DFT results

Calculations on tetragonal thallium mercury tin telluride (Tl2HgSnTe4) in I-42m with HSE06 yield a theoretical direct gap Eg^dir of 1.05 eV, a ρ of 7.58 g cm⁻³ and an E_compound − E_competing phases of -8 meV atom⁻¹. With r2SCAN, we obtain for the (010) facet of orthorhombic niobium nickel antimonide (NbNi12Sb3) in Pmm2 (spin polarisation off) a surface energy per unit area of 1.52 J m⁻². Calculations on monoclinic LiYO2 in P21/c with HSE06 yield a theoretical Eg of 5.79 eV. Calculations on trigonal bismuth nickel oxide (Bi2NiO6) in P-31m with r2SCAN+U yield a volume per atom of 12.6 A^3/atom. Calculations on monoclinic NaYO2 (sodium yttrium oxide) in C2/c with r2SCAN yield a ρ of 4.40 g cm⁻³, an E_compound − E_competing phases of -126 meV atom⁻¹ and an atomization energy per atom of 5.77 eV/atom. Calculations on CrIrO4 in Cmmm with r2SCAN yield a volume per atom of 10.1 A^3/atom. With r2SCAN+rVV10, we obtain for cubic lanthanum arsenide (La4As3) in I-43d a volume per atom of 27.6 A^3/atom. Calculations on tetragonal gadolinium cobalt carbide (GdCoC) in P42/mmc with r2SCAN yield a ρ of 8.06 g cm⁻³, an E_compound − E_competing phases of -11 meV atom⁻¹, an atomization energy per atom of 5.74 eV/atom and a total density of states (TDOS) at EF of 0.49 per eV per atom. With r2SCAN, we obtain for FeCo3B4 in Pm (remark: the magnetic order is undecided) a largest atomic magnetic moment of 1.68 Bohr magnetons, a magnetization of 0.196 T, an unsigned degree of spin polarisation at EF of 52 % and a ferromagnetic stabilization energy relative to the lowest competing magnetic order of 0.0 meV per magnetic atom. Calculations on monoclinic chromium vanadium telluride (CrV2Te4) in Cm with r2SCAN+rVV10 yield a net spin moment of 1.15 μ_B/atom. Calculations on AlSnO3 in P-31m with r2SCAN yield a ρ of 4.66 g cm⁻³, an E_compound − E_competing phases of 122 meV atom⁻¹ and an atomization energy per atom of 5.45 eV/atom. With r2SCAN, we obtain for tetragonal intermetallic CaHg8 in I4/mmm a volume per atom of 25.2 A^3/atom. Calculations on Pd2InO4 in I41/a with r2SCAN+rVV10 yield a formation energy from the elements of -1.08 eV/atom. Calculations on ZrCr2 in Cmcm with r2SCAN yield a largest atomic magnetic moment of 2.66 Bohr magnetons, a magnetization of 0.02 T, an unsigned degree of spin polarisation at EF of 1 % and a ferromagnetic stabilization energy relative to the lowest competing magnetic order of -91 meV per magnetic atom. Calculations on orthorhombic As1 Sc1 Te1 in Pnma with r2SCAN+rVV10 yield a ρ of 6.17 g cm⁻³, an E_compound − E_competing phases of 22 meV atom⁻¹ and an atomization energy per atom of 4.40 eV/atom. Calculations on rhombohedral sodium barium antimonide (Na4BaSb2) in R-3m with HSE06 yield a theoretical direct gap Eg^dir of 1.44 eV. With r2SCAN, we obtain for tetragonal intermetallic BaNi2Zn9 in I41/amd a volume per atom of 15.8 A^3/atom. With r2SCAN, we obtain for LiAgO2 in P21/c a volume per atom of 11.2 A^3/atom. Calculations on KScTe2 in R-3m with r2SCAN yield a volume per atom of 32.6 A^3/atom. With r2SCAN, we obtain for orthorhombic Bi1 F1 O6 Ta2 in Imma a net spin moment of 0.00 μ_B/atom. With r2SCAN, we obtain for Cu2MnAl Heusler alloy a largest atomic magnetic moment of 3.73 Bohr magnetons, a magnetization of 0.86 T, an unsigned degree of spin polarisation at EF of 9 % and a ferromagnetic stabilization energy relative to the lowest competing magnetic order of 96 meV per magnetic atom. In experiments on it, the ordered moment is 3.7 μB (for Mn, 77 K, neutron diffraction) and the saturation magnetisation is 0.912 T (0 K). With r2SCAN, we obtain for the (010) facet of β-gallium oxyhydroxide in Pmn21 a surface energy per unit area of 0.71 J m⁻². With r2SCAN+U, we obtain for monoclinic iron tantalum oxide (Fe4Ta2O9) in Cc a volume per atom of 11.3 A^3/atom. With the RPA on the bulk modulus (on r2SCAN's orbitals), we obtain for orthorhombic yttrium nickel arsenide (Y3Ni4As4) in Immm a RPA bulk modulus of 124.9 GPa. With r2SCAN, we obtain for orthorhombic intermetallic Mn2FeGa3 in Cmce a shear modulus μ of 70 GPa and a modulus of elasticity of 173 GPa. Calculations on rhombohedral Ba3 F2 N2 Sr1 in R3m with HSE06 yield a theoretical Eg of 2.06 eV. With r2SCAN, we obtain for orthorhombic ZnTiN2 (zinc titanium nitride) in Pna21 a formation energy from the elements of -1.06 eV/atom. Calculations on V2Si2O7 in P-1 with r2SCAN yield a shear modulus μ of 79 GPa and a modulus of elasticity of 207 GPa. Calculations on the (100) facet of cubic LiH (lithium hydride) in Fm-3m with r2SCAN yield a surface energy per unit area of 0.37 J m⁻². With r2SCAN, we obtain for cubic intermetallic Pd3Cu5 in Im-3m a ρ of 10.30 g cm⁻³, an E_compound − E_competing phases of 11 meV atom⁻¹, an atomization energy per atom of 4.08 eV/atom and a total density of states (TDOS) at EF of 0.23 per eV per atom. With HSE06, we obtain for Ag2HgGeSe3S in P1 a theoretical direct gap Eg^dir of 1.34 eV and a theoretical E_gap with SO coupling of 1.29 eV. With r2SCAN, we obtain for chalcopyrite ZnGeP2 in I-42d (species: H2O, start: crystal) an energy liberated on incorporation of H2O of 0.69 eV per molecule and a first-step gravimetric H2O capacity of 90.1 %.